{"compound": "BaAgAs", "space_group": "No. 194", "system": "under uniaxial strain of +0.75% in the [0001] direction", "method": "PBE", "length of lattice vector a [angstrom]": 4.654, "cell length c [angstrom]": 9.162, "density [g cm⁻³]": 6.185, "average distance from each atom to its closest neighbor [angstrom]": 2.968, "minimum first-shell distance around As [angstrom]": 2.687, "longest As–X distance (X = first-shell neighbor) [angstrom]": 2.687, "experimental value": "unstrained BaAgAs (P63/mmc): a = 4.613, c = 8.896 Å (diffraction)"}
{"compound": "ScTaO4 (scandium tantalate)", "space_group": "No. 115", "system": "pressure: 4 GPa", "method": "PBEsol", "length of lattice vector a [angstrom]": 3.469, "cell length c [angstrom]": 5.095, "density [g cm⁻³]": 7.852, "average distance from each atom to its closest neighbor [angstrom]": 2.011, "average nearest-neighbor distance at the 8-coordinate Sc site [angstrom]": 2.203}
{"compound": "Bi4O4Cl3Br", "space_group": "No. 38", "system": "(001) plane strained biaxially by -3%", "method": "PBE+D3(BJ)", "length of lattice vector a [angstrom]": 3.796, "lattice parameter b [angstrom]": 7.592, "cell length c [angstrom]": 15.80, "density [g cm⁻³]": 7.921, "average distance from each atom to its closest neighbor [angstrom]": 2.551, "minimum first-shell distance around Cl [angstrom]": 3.007}
{"compound": "CsCl-type cobalt aluminide", "system": "pressure: 2.5 GPa", "method": "r2SCAN", "length of lattice vector a [angstrom]": 2.810, "density [g cm⁻³]": 6.431, "average distance from each atom to its closest neighbor [angstrom]": 2.433, "minimum first-shell distance around Al [angstrom]": 2.433, "longest Al–X distance (X = first-shell neighbor) [angstrom]": 2.433, "relative volume change [%]": -1.211, "experimental value": "CoAl (CsCl type, Pm-3m) at ambient pressure: a = 2.86 Å; CoAl (Pm-3m) at ambient pressure: density 6.04 g/cm³ (given as specific gravity)"}
{"compound": "Ta3NbCo8", "space_group": "P3m1", "method": "PBEsol", "length of lattice vector a [angstrom]": 4.695, "cell length c [angstrom]": 7.656, "density [g cm⁻³]": 12.58, "average distance from each atom to its closest neighbor [angstrom]": 2.471}
{"compound": "mullite-type Bi2Fe2Ga2O9", "method": "PBE+U", "length of lattice vector a [angstrom]": 8.113, "lattice parameter b [angstrom]": 8.537, "cell length c [angstrom]": 6.044, "experimental value": "a = 7.959, b = 8.431, c = 5.986 Å (diffraction, on the paper's own axes)"}
{"compound": "LaRhGe3", "space_group": "No. 107", "method": "r2SCAN", "length of lattice vector a [angstrom]": 4.437, "cell length c [angstrom]": 10.08, "density [g cm⁻³]": 7.698, "average distance from each atom to its closest neighbor [angstrom]": 2.590, "minimum first-shell distance around La [angstrom]": 3.237, "longest La–X distance (X = first-shell neighbor) [angstrom]": 3.526, "experimental value": "a = 4.419, c = 10.049 Å (body-centred tetragonal, non-centrosymmetric, 300 K, powder XRD)"}
{"compound": "MoCoAl10", "space_group": "No. 148", "system": "(0001) plane strained biaxially by +0.8%", "method": "PBEsol", "length of lattice vector a [angstrom]": 4.920, "cell length c [angstrom]": 25.73, "density [g cm⁻³]": 3.923, "average distance from each atom to its closest neighbor [angstrom]": 2.657, "minimum first-shell distance around Mo [angstrom]": 2.709, "longest Mo–X distance (X = first-shell neighbor) [angstrom]": 2.841}
{"compound": "ZrNbCN", "space_group": "No. 160", "system": "(0001) plane strained biaxially by +1%", "method": "PBEsol", "length of lattice vector a [angstrom]": 3.217, "cell length c [angstrom]": 15.55, "density [g cm⁻³]": 7.510, "average distance from each atom to its closest neighbor [angstrom]": 2.244, "minimum first-shell distance around Zr [angstrom]": 2.281, "longest Zr–X distance (X = first-shell neighbor) [angstrom]": 2.302}
{"compound": "Tb3Ni2SnGe2", "space_group": "No. 63", "method": "PBE", "length of lattice vector a [angstrom]": 4.299, "lattice parameter b [angstrom]": 10.57, "cell length c [angstrom]": 14.44}
{"compound": "W3HfS8", "space_group": "P-6m2", "system": "-2% biaxial strain in the (0001) plane", "method": "PBE+D3(BJ)", "length of lattice vector a [angstrom]": 3.170, "cell length c [angstrom]": 24.32, "density [g cm⁻³]": 7.740, "average distance from each atom to its closest neighbor [angstrom]": 2.425, "minimum first-shell distance around Hf [angstrom]": 2.472, "longest Hf–X distance (X = first-shell neighbor) [angstrom]": 2.472}
{"compound": "NiFe", "space_group": "No. 166", "system": "(0001) plane strained biaxially by +1%", "method": "PBEsol", "length of lattice vector a [angstrom]": 2.494, "cell length c [angstrom]": 12.14, "density [g cm⁻³]": 8.725, "average distance from each atom to its closest neighbor [angstrom]": 2.484, "minimum first-shell distance around Fe [angstrom]": 2.484, "longest Fe–X distance (X = first-shell neighbor) [angstrom]": 2.494, "experimental value": "unstrained NiFe (tetrataenite, P4/mmm): density 8.28 g/cm³"}
{"compound": "HfTa4N5", "space_group": "No. 139", "system": "pressure: 3 GPa", "method": "PBE", "length of lattice vector a [angstrom]": 3.113, "density [g cm⁻³]": 14.78, "average distance from each atom to its closest neighbor [angstrom]": 2.194, "average nearest-neighbor distance at the 6-coordinate Ta site [angstrom]": 2.238}
{"compound": "Zr3Mo2CrN6", "space_group": "No. 156", "method": "PBEsol", "remark": "not the ground state", "length of lattice vector a [angstrom]": 2.969, "cell length c [angstrom]": 16.82, "density [g cm⁻³]": 7.782, "average distance from each atom to its closest neighbor [angstrom]": 2.185}
{"compound": "HfTiSi2", "space_group": "No. 11", "method": "PBEsol", "length of lattice vector a [angstrom]": 5.099, "lattice parameter b [angstrom]": 3.685, "cell length c [angstrom]": 6.673, "density [g cm⁻³]": 7.485, "average distance from each atom to its closest neighbor [angstrom]": 2.516, "interaxial angle β in the conventional cell [°]": 91.03}
{"compound": "BaSrZr2O6", "space_group": "Amm2", "method": "PBEsol", "length of lattice vector a [angstrom]": 8.302, "lattice parameter b [angstrom]": 5.873, "cell length c [angstrom]": 5.894, "density [g cm⁻³]": 5.817, "average distance from each atom to its closest neighbor [angstrom]": 2.200, "minimum first-shell distance around Zr [angstrom]": 2.053}